crystal, symmetry, theory, volume [Å³/atom], observed
rock-salt BaTe, Fm-3m, PBE+D4, 42.3, volume 42.62 Å³/atom (diffraction)
Ga3P2Sb, "Imm2, orthorhombic", PET-OMat-S (machine-learned potential), 23.6, -
ordered Sn0.5Si0.5O2, "C2221, orthorhombic", SevenNet-0 (machine-learned potential), 17.8, -
CdMgO3Zn, "Cm, monoclinic", PBEsol, 13.2, -